* CuAl3 (space group #221): DFT-PBE K0 94 GPa
* NbTa3P4 (space group Pm): DFT-PBEsol calculated energy band gap 0.00 eV
* Sb2SSeI2, sheet: PBE+D3(BJ) VBM depth below vacuum 6.05 eV
* La2CdVO6 (space group #14): DFT-r2SCAN net spin moment 0.10 μ_B/atom
* Sn3Si7 (space group #160), +1.5% biaxial strain parallel to (0001): DFT-PBEsol strain component in the direction normal to (0001) -0.669 %
* KSrNiO3 (space group Cmce): PBE+U formation enthalpy -1.89 eV/atom
* rock-salt TiN (space group #225): RPBE cell volume per atom 9.8 Å3/atom; vs expt.: volume = 9.51 Å³/atom (diffraction)
* PtRhAl2 (space group #123), at 12 GPa: DFT-r2SCAN density of states within about 0.2 eV of the Fermi energy 0.367 states/eV per atom
* Fe (space group #139): DFT-PBE a-axis lattice constant 2.420 Å, lattice constant c 3.695 Å, ρ 8.572 g/cc, average nearest-neighbor distance ⟨dNN⟩ 2.420 Å; vs expt.: Fe (α (bcc), Im-3m): density = 7.86 g/cm³
* Cs2NaFeF6 (space group #225), -1.5% biaxial strain parallel to (001): DFT-PBEsol net spin moment 0.50 μ_B/atom
* wurtzite CdO, +2% biaxial strain parallel to (11-20): DFT-PBE energy difference ΔE with respect to the unstrained lattice 3.687 meV/atom, mean in-plane stress (negative in compression) 1.890 GPa
* Pb2ZrSnO6 (space group #99), ε_[001] = -3.6%, uniaxial: DFT-PBE (remark: doubtful) hole conductivity effective mass (directional harmonic mean) 0.675 m0
* BiNbTe4 (space group #74), +1% biaxial strain parallel to (010): optB88-vdW cell volume per atom 35.5 Å3/atom
* Mg2AuCd (space group Fm-3m): DFT (LDA) cell volume per atom 17.9 Å3/atom
* In2GaAlO6 (space group #146), ε_[11-20] = +3%, uniaxial: HSE06@PBE calculated minimum direct band gap 3.615 eV
* Ba2SnPbO6 (space group #123): DFT-PBE cell volume per atom 15.5 Å3/atom